Calculated properties

When AuSbSe₂ in R3m is calculated with DFT-PBEsol, the mass per unit volume is 8.815 g/cm3, the mean nearest-neighbour distance is 2.723 angstrom, the a-axis lattice constant is 3.957 angstrom, the lattice constant c is 19.87 angstrom and the mean radius of the first coordination shell around the selenium site is 2.839 angstrom.
We ran DFT (r2SCAN) on vanadium telluride (VTe₂) in Pa-3 and found that its mass per unit volume is 6.492 g/cm3, its mean nearest-neighbour distance is 2.817 angstrom, its a-axis lattice constant is 6.791 angstrom and its average of the 6 shortest interatomic distances from the V site is 2.828 angstrom.
In the lab, Hg (rhombohedral, R-3m) shows a density of 14.2 g/cm³ (220 K). We ran DFT-PBE on face-centered cubic Hg in Fm-3m and found that its mass per unit volume is 10.73 g/cm3.
In the lab, YF3 (orthorhombic YF3 type, Pnma) shows a density of 5.069 g/cm³ (X-ray density, X-ray diffraction). When yttrium fluoride (YF₃) in R-3c is calculated with DFT-PBEsol, the mass per unit volume is 2.986 g/cm3, the mean nearest-neighbour distance is 2.166 angstrom, the a-axis lattice constant is 6.121 angstrom, the lattice constant c is 15.00 angstrom and the minimum distance from Y to any other atom is 2.166 angstrom.
When nickel gallium silicide (Ni₆GaSi₂) in P-62m is calculated with DFT-PBEsol, the mass per unit volume is 8.087 g/cm3, the mean nearest-neighbour distance is 2.348 angstrom, the a-axis lattice constant is 6.529 angstrom, the lattice constant c is 2.659 angstrom and the average of the 6 shortest interatomic distances from the Ga site is 2.381 angstrom.
When SrSiCO in P3m1 is calculated with DFT (LDA), the mass per unit volume is 3.602 g/cm3, the mean nearest-neighbour distance is 1.992 angstrom, the a-axis lattice constant is 3.540 angstrom, the lattice constant c is 6.106 angstrom and the average of the 4 shortest interatomic distances from the Sr site is 2.438 angstrom.
As measured, Cu (Fm-3m) has a density of 8.93 g/cm³ (wire) and a = 3.6 Å (fcc, 298 K). When Cu is calculated with DFT-PBE, the mass per unit volume is 8.805 g/cm3, the mean nearest-neighbour distance is 2.569 angstrom, the a-axis lattice constant is 3.633 angstrom and the average of the 12 shortest interatomic distances from the Cu site is 2.569 angstrom.
As measured, PdSn4 (Ccce) has a = 6.441 Å (298 K, Bond X-ray diffractometry, on the paper's own axes). We ran DFT-PBE on PdSn4 in Ccce and found that its mass per unit volume is 7.803 g/cm3, its mean nearest-neighbour distance is 2.827 angstrom, its a-axis lattice constant is 6.539 angstrom, its unit cell dimension b is 11.71 angstrom, its lattice constant c is 6.462 angstrom and its average of the 8 shortest interatomic distances from the Pd site is 2.829 angstrom.
We ran DFT-PBEsol on CaGeCO in R3m and found that its mass per unit volume is 3.519 g/cm3, its mean nearest-neighbour distance is 2.037 angstrom, its a-axis lattice constant is 3.555 angstrom, its lattice constant c is 18.20 angstrom and its average of the 4 shortest interatomic distances from the Ca site is 2.355 angstrom.
We ran DFT-PBE on Li₃LaPBi in P3m1 and found that its mass per unit volume is 5.239 g/cm3, its mean nearest-neighbour distance is 2.731 angstrom, its a-axis lattice constant is 4.488 angstrom, its lattice constant c is 7.264 angstrom and its average of the 10 shortest interatomic distances from the Bi site is 3.034 angstrom.
Experiment gives PbF2 (Pnma) a density of 8.24 g/cm³ (α, orthorhombic) and a = 6.447, b = 3.902, c = 7.651 Å (cotunnite (alpha), powder, 300 K, Pnma setting, x-ray diffraction, on the paper's own axes). When alpha-PbF2 in Pnma is calculated with DFT-PBE, the mass per unit volume is 7.998 g/cm3, the mean nearest-neighbour distance is 2.441 angstrom, the a-axis lattice constant is 6.580 angstrom, the unit cell dimension b is 3.950 angstrom, the lattice constant c is 7.834 angstrom and the average of the 7 shortest interatomic distances from the Pb site is 2.570 angstrom.
In experiments on NiAuSn2 (P-3m1), a = 4.124, c = 5.292 Å (single crystal, X-ray diffraction). When NiAuSn2 in P-3m1 is calculated with DFT-PBE, the mass per unit volume is 10.12 g/cm3, the mean nearest-neighbour distance is 2.667 angstrom, the a-axis lattice constant is 4.173 angstrom, the lattice constant c is 5.366 angstrom and the average of the 8 shortest interatomic distances from the Ni site is 2.667 angstrom.
When YInGa₂Al₂As₆ in Cm is calculated with DFT-PBEsol, the mass per unit volume is 4.643 g/cm3, the mean nearest-neighbour distance is 2.489 angstrom, the a-axis lattice constant is 15.47 angstrom, the unit cell dimension b is 4.126 angstrom, the lattice constant c is 9.917 angstrom and the lattice angle β of the conventional cell is 106.9 degrees.
When HfS2 (P-3m1) is measured, the density is 6 g/cm³ (hexagonal) and a = 3.632 Å (CdI2 type). When 1T-HfS₂ in P-3m1 is calculated with PBE+D3(BJ), the mass per unit volume is 6.204 g/cm3, the mean nearest-neighbour distance is 2.541 angstrom, the a-axis lattice constant is 3.606 angstrom, the lattice constant c is 5.767 angstrom and the average of the 3 shortest interatomic distances from the S site is 2.541 angstrom.
We ran DFT-PBE on AgY2Zn8In in Pmmm and found that its mass per unit volume is 6.860 g/cm3, its mean nearest-neighbour distance is 2.689 angstrom, its a-axis lattice constant is 4.390 angstrom, its unit cell dimension b is 6.642 angstrom, its lattice constant c is 7.668 angstrom and its average of the 14 shortest interatomic distances from the Ag site is 3.003 angstrom.
When ruthenium aluminum boride (RuAl₂B₆) in R-3m (R-3m order with 42% unlike pairs) is calculated with DFT-PBE, the mass per unit volume is 4.749 g/cm3, the mean nearest-neighbour distance is 1.935 angstrom, the a-axis lattice constant is 5.190 angstrom and the lattice constant c is 19.77 angstrom.
We ran DFT (r2SCAN) on strontium hafnium niobium oxide (Sr₃HfNb₂O₉) in P4/mmm and found that its mass per unit volume is 6.373 g/cm3, its mean nearest-neighbour distance is 2.192 angstrom, its a-axis lattice constant is 4.056 angstrom, its lattice constant c is 12.21 angstrom and its average of the 6 shortest interatomic distances from the Nb site is 2.026 angstrom.
When Sn2Zr3CGe4 in Imm2 is calculated with DFT (r2SCAN), the mass per unit volume is 5.249 g/cm3, the mean nearest-neighbour distance is 2.516 angstrom, the a-axis lattice constant is 4.138 angstrom, the unit cell dimension b is 4.144 angstrom, the lattice constant c is 30.02 angstrom and the mean radius of the first coordination shell around the zirconium site is 2.560 angstrom.
When RbBH8O7 in P-1 is calculated with PBE+D3(BJ), the mass per unit volume is 2.136 g/cm3, the mean nearest-neighbour distance is 1.188 angstrom, the a-axis lattice constant is 6.829 angstrom, the unit cell dimension b is 7.393 angstrom, the lattice constant c is 7.851 angstrom and the mean radius of the first coordination shell around the rubidium site is 2.924 angstrom.
When Tl₂As₂TiS₆ in P-3 is calculated with DFT-PBE, the mass per unit volume is 4.736 g/cm3, the mean nearest-neighbour distance is 2.472 angstrom, the a-axis lattice constant is 6.604 angstrom, the lattice constant c is 7.417 angstrom and the average of the 6 shortest interatomic distances from the Ti site is 2.455 angstrom.
When Au₃Ag₃Ga₂ intermetallic in P-6m2 is calculated with DFT-PBEsol, the mass per unit volume is 13.16 g/cm3, the mean nearest-neighbour distance is 2.826 angstrom, the a-axis lattice constant is 5.783 angstrom, the lattice constant c is 4.592 angstrom and the average of the 12 shortest interatomic distances from the Ga site is 2.859 angstrom.
As measured, SnBi2Te4 (trigonal, R-3m) has a density of 7.49 g/cm³ (calculated from lattice parameters). We ran DFT-PBE on tin bismuth telluride (SnBi₂Te₄) in Fmmm and found that its mass per unit volume is 6.932 g/cm3 and its mean nearest-neighbour distance is 3.140 angstrom.
When ordered In₀.₅Ga₀.₅Sb₀.₅As₀.₅ in P3m1 is calculated with DFT-PBE, the mass per unit volume is 5.304 g/cm3, the mean nearest-neighbour distance is 2.595 angstrom, the a-axis lattice constant is 4.373 angstrom, the lattice constant c is 7.206 angstrom and the average of the 4 shortest interatomic distances from the Sb site is 2.733 angstrom.
We ran PBE+D3(BJ) on HfSSe in P3m1 and found that its mass per unit volume is 6.980 g/cm3, its mean nearest-neighbour distance is 2.584 angstrom, its a-axis lattice constant is 3.662 angstrom, its lattice constant c is 5.931 angstrom and its average of the 6 shortest interatomic distances from the Hf site is 2.606 angstrom.